DFT results

Q: What does DFT (r2SCAN) give for Na2RbPS4 [I-42m]?
A: The unit-cell edge length a is 7.039 Å, the lattice parameter c is 8.364 Å, the theoretical density is 2.329 g/cc and the average nearest-neighbor distance ⟨dNN⟩ is 2.411 Å.

Q: What does DFT (r2SCAN) give for CdSiN2 [I-42d] (P = 6 GPa)?
A: The unit-cell edge length a is 4.775 Å, the lattice parameter c is 8.053 Å, the theoretical density is 6.096 g/cc, the average nearest-neighbor distance ⟨dNN⟩ is 1.865 Å, the shortest N–neighbor distance in the first coordination shell is 1.733 Å and the longest center-to-vertex distance in the N coordination polyhedron is 1.733 Å.

Q: What does DFT (r2SCAN) give for TiPtO4 [I41md]?
A: The unit-cell edge length a is 6.497 Å, the lattice parameter c is 6.086 Å, the theoretical density is 7.936 g/cc and the average nearest-neighbor distance ⟨dNN⟩ is 1.947 Å.

Task: estimate the DFT (r2SCAN) result for Ba6Sr2MgCa3 [Imm2] (+0.75% uniaxial strain along [100]).
Answer: unit-cell edge length a 6.690 Å, b lattice parameter 20.12 Å, lattice parameter c 9.426 Å, theoretical density 2.994 g/cc, average nearest-neighbor distance ⟨dNN⟩ 3.958 Å and shortest Mg–neighbor distance in the first coordination shell 3.812 Å

Q: What does hybrid DFT (HSE06) give for ScTaO4 [C2/c] (biaxial ε∥ = -2.4%, (001) plane)?
A: The unit-cell edge length a is 6.594 Å, the b lattice parameter is 10.38 Å, the lattice parameter c is 4.942 Å, the theoretical density is 7.481 g/cc, the average nearest-neighbor distance ⟨dNN⟩ is 1.933 Å and the shortest Sc–neighbor distance in the first coordination shell is 2.105 Å.

Q: What does DFT (r2SCAN) give for MgZnO2 [R3m]?
A: The unit-cell edge length a is 3.229 Å, the lattice parameter c is 15.72 Å, the theoretical density is 4.271 g/cc, the average nearest-neighbor distance ⟨dNN⟩ is 1.967 Å, the shortest O–neighbor distance in the first coordination shell is 1.962 Å and the longest center-to-vertex distance in the O coordination polyhedron is 1.986 Å.

Task: estimate the DFT (r2SCAN) result for PtSi2 [Pnnm].
Answer: unit-cell edge length a 5.621 Å, b lattice parameter 6.049 Å, lattice parameter c 2.822 Å, theoretical density 8.698 g/cc and average nearest-neighbor distance ⟨dNN⟩ 2.391 Å

Q: What does DFT (r2SCAN) give for NbNi2 [Fd-3m]?
A: The unit-cell edge length a is 6.733 Å, the theoretical density is 9.154 g/cc and the average nearest-neighbor distance ⟨dNN⟩ is 2.517 Å.

Task: estimate the DFT (r2SCAN) result for B4P2AsSb [Amm2] (P = 7.5 GPa).
Answer: unit-cell edge length a 3.317 Å, b lattice parameter 6.646 Å, lattice parameter c 9.451 Å, theoretical density 4.812 g/cc, average nearest-neighbor distance ⟨dNN⟩ 1.992 Å and shortest As–neighbor distance in the first coordination shell 2.045 Å

Task: estimate the DFT (r2SCAN) result for KCuCl2 [R-3m] (+2% biaxial strain in the (0001) plane).
Answer: unit-cell edge length a 4.869 Å, lattice parameter c 21.14 Å, theoretical density 1.991 g/cc, average nearest-neighbor distance ⟨dNN⟩ 2.357 Å, shortest Cu–neighbor distance in the first coordination shell 2.091 Å and longest center-to-vertex distance in the Cu coordination polyhedron 2.091 Å

Task: estimate the r²SCAN+D3(BJ) result for ε-InSe [P-6m2] (P = 4 GPa).
Answer: unit-cell edge length a 3.921 Å, lattice parameter c 16.01 Å, theoretical density 6.038 g/cc, average nearest-neighbor distance ⟨dNN⟩ 2.605 Å, shortest In–neighbor distance in the first coordination shell 2.604 Å and longest center-to-vertex distance in the In coordination polyhedron 2.728 Å
When InSe (P-6m2) at ambient pressure is measured, a = 4.005, c = 16.64 Å (X-ray diffraction). When InSe (phase not stated) at ambient pressure is measured, the density is 5.55 g/cm³.

Q: What does DFT (r2SCAN) give for 211 MAX phase V2AlC (+3% uniaxial deformation along [1-100])?
A: The unit-cell edge length a is 2.948 Å, the lattice parameter c is 13.01 Å, the theoretical density is 4.860 g/cc, the average nearest-neighbor distance ⟨dNN⟩ is 2.189 Å, the shortest C–neighbor distance in the first coordination shell is 2.009 Å and the longest center-to-vertex distance in the C coordination polyhedron is 2.038 Å.
Experimentally, unstrained V2AlC (P63/mmc) has a = 2.916, c = 13.13 Å and a density of 4.81 g/cm³ (polycrystal).

Task: estimate the DFT (r2SCAN) result for V3B2 [P4/mbm].
Answer: unit-cell edge length a 5.701 Å, lattice parameter c 3.007 Å, theoretical density 5.928 g/cc and average nearest-neighbor distance ⟨dNN⟩ 2.081 Å
In the lab, it shows a = 5.746, c = 3.032 Å and a density of 5.75 g/cm³ (tetragonal, theoretical density).

Task: estimate the DFT (r2SCAN) result for Mg2CdTe3 [Cmc21].
Answer: unit-cell edge length a 13.78 Å, b lattice parameter 7.953 Å, lattice parameter c 7.511 Å, theoretical density 4.390 g/cc, average nearest-neighbor distance ⟨dNN⟩ 2.804 Å and mean interatomic distance between tellurium and its 4 nearest neighbouring atoms 2.814 Å

Q: What does DFT (r2SCAN) give for La2Sc2Ge2N [I4/mmm]?
A: The unit-cell edge length a is 4.401 Å, the lattice parameter c is 16.01 Å, the theoretical density is 5.644 g/cc and the average nearest-neighbor distance ⟨dNN⟩ is 2.555 Å.

Q: What does DFT (r2SCAN) give for TiTa2WN4 [P3m1]?
A: The unit-cell edge length a is 2.903 Å, the lattice parameter c is 11.36 Å, the theoretical density is 13.02 g/cc and the average nearest-neighbor distance ⟨dNN⟩ is 2.173 Å.

Q: What does DFT (r2SCAN) give for IrRhIn2 [Pmmm]?
A: The unit-cell edge length a is 3.105 Å, the b lattice parameter is 3.440 Å, the lattice parameter c is 6.217 Å, the theoretical density is 13.12 g/cc and the average nearest-neighbor distance ⟨dNN⟩ is 2.788 Å.

Task: estimate the HSE06+D3 result for C2BiO3 [C2/m] (biaxial ε∥ = -1.6%, (100) plane).
Answer: unit-cell edge length a 10.25 Å, b lattice parameter 7.782 Å, lattice parameter c 4.243 Å, theoretical density 5.542 g/cc, average nearest-neighbor distance ⟨dNN⟩ 1.537 Å and shortest Bi–neighbor distance in the first coordination shell 2.113 Å

Task: estimate the DFT (PBEsol) result for ScAlN2 [P-4m2].
Answer: unit-cell edge length a 3.254 Å, lattice parameter c 4.649 Å, theoretical density 3.372 g/cc, average nearest-neighbor distance ⟨dNN⟩ 1.967 Å, shortest Al–neighbor distance in the first coordination shell 1.933 Å and longest center-to-vertex distance in the Al coordination polyhedron 1.933 Å

Task: estimate the DFT (r2SCAN) result for RuPd5 [P-62m] (-1.5% uniaxial strain along [11-20]).
Answer: unit-cell edge length a 4.755 Å, lattice parameter c 4.530 Å, theoretical density 11.99 g/cc, average nearest-neighbor distance ⟨dNN⟩ 2.688 Å, shortest Pd–neighbor distance in the first coordination shell 2.666 Å and longest center-to-vertex distance in the Pd coordination polyhedron 2.789 Å

Task: estimate the DFT (r2SCAN) result for Li3Tl2Br5 [C2/m] (biaxial ε∥ = +0.5%, (001) plane).
Answer: unit-cell edge length a 14.70 Å, b lattice parameter 4.240 Å, lattice parameter c 10.13 Å, theoretical density 4.921 g/cc, average nearest-neighbor distance ⟨dNN⟩ 2.706 Å and shortest Br–neighbor distance in the first coordination shell 2.508 Å

Task: estimate the DFT (PBEsol) result for Sr2WO5 [C2/c].
Answer: unit-cell edge length a 11.31 Å, b lattice parameter 5.649 Å, lattice parameter c 7.699 Å, theoretical density 6.300 g/cc, average nearest-neighbor distance ⟨dNN⟩ 2.043 Å and conventional unit cell angle β 109.8 degrees

Q: What does DFT (r2SCAN) give for CsRbO2Cl [Cm]?
A: The unit-cell edge length a is 7.725 Å, the b lattice parameter is 4.911 Å, the lattice parameter c is 8.074 Å, the theoretical density is 3.234 g/cc, the average nearest-neighbor distance ⟨dNN⟩ is 2.396 Å and the conventional unit cell angle β is 106.6 degrees.

Q: What does DFT (r2SCAN) give for CdZn3O4 [Amm2]?
A: The unit-cell edge length a is 3.306 Å, the b lattice parameter is 7.843 Å, the lattice parameter c is 8.267 Å, the theoretical density is 5.771 g/cc and the average nearest-neighbor distance ⟨dNN⟩ is 1.980 Å.